First-principles data

compound  space group  system  experiment  functional  remark  calculated minimum direct band gap [eV]
KLuO2  P63/mmc  -  -  DFT-PBEsol  -  3.656
HfO2  Pca21  -  HfO2 (monoclinic, P21/c): smallest direct gap 5.61 eV (powder, 300 K, diffuse reflectance)  DFT-HSE06  -  6.351
Pb4CdTe5  C2/m  -  -  DFT-r2SCAN  -  1.094
Rb2HOCl  P21/m  (010) face, 6.6 Å thick film  -  HSE12s  -  4.416
Hf2Sn3Se10  C2/m  isolated sheet, 2 monolayers  -  HSE03  doubtful  0.766
Li3YAs2  -  slab cut parallel to the (10-10) plane, ca. 11 Å thick, in the ordered crystal's own setting, outermost Li sites occupied by Ag  -  HSEsol  -  0.641
KNaPH  P3m1  (11-20) face, 9.9 Å thick film  -  DFT-HSE06  -  1.658
MgAg2SiS4  I-42m  (100) surface, 5.5 Å film  -  DFT-HSE06  -  3.459
Y3Sc2InN6  Cmmm  (010) face, 21.3 Å thick film  -  DFT-HSE06  -  1.368
YInGaN3  P21  -  -  r2SCAN+SOC  -  2.128
Sn2PtSe6  P-31m  isolated sheet, 4 monolayers  -  DFT-HSE06  -  1.815
SrRu2O6  P-31m  (11-20) surface, 10.5 Å film  bulk SrRu2O6 (P-31m): band gap 0.4 eV (single crystal, 10 K, Ru L3 RIXS)  DFT-r2SCAN  doubtful: the gap is so narrow that the bands may be crossed or inverted  0.023
ordered Mg0.2Cd0.8Se  I-4  (100) face, 19.1 Å thick film  -  DFT-HSE06  -  1.435
Sc2S2Te  Immm  (010) face, 5.1 Å thick film  -  DFT-HSE06  -  2.746
calcium tungsten oxide  P2/c  -  -  HSE12+SOC  -  5.785
GaSiO3  P-31m  -  -  HSEsol  -  5.326
KAuCdS2  P2/c  (010) face, 21.4 Å thick film  -  DFT-HSE06  -  3.174
K2LiGaAs2  Cmce  (110) face, 9.6 Å thick film  -  DFT-HSE06  -  1.617
BaMgBiH  P4/nmm  (100) face, 9.4 Å thick film  -  HISS  -  1.787
LiSn3BiTe5  R3m  (11-20) face, 6.6 Å thick film  -  DFT-PBEsol  -  0.372
Rb2TeO2F4  I4/m  (101) face, 20.4 Å thick film  -  DFT-HSE06  -  5.385
Pb3S2I2  C2/m  (001) face, 16.2 Å thick film  -  DFT-r2SCAN  -  1.957
HgGe2S2  R-3m  (11-20) surface, 3.6 Å film  -  DFT-HSE06  -  0.836
CaZrP2  R3m  (11-20) face, 3.8 Å thick film  -  DFT-HSE06  -  1.312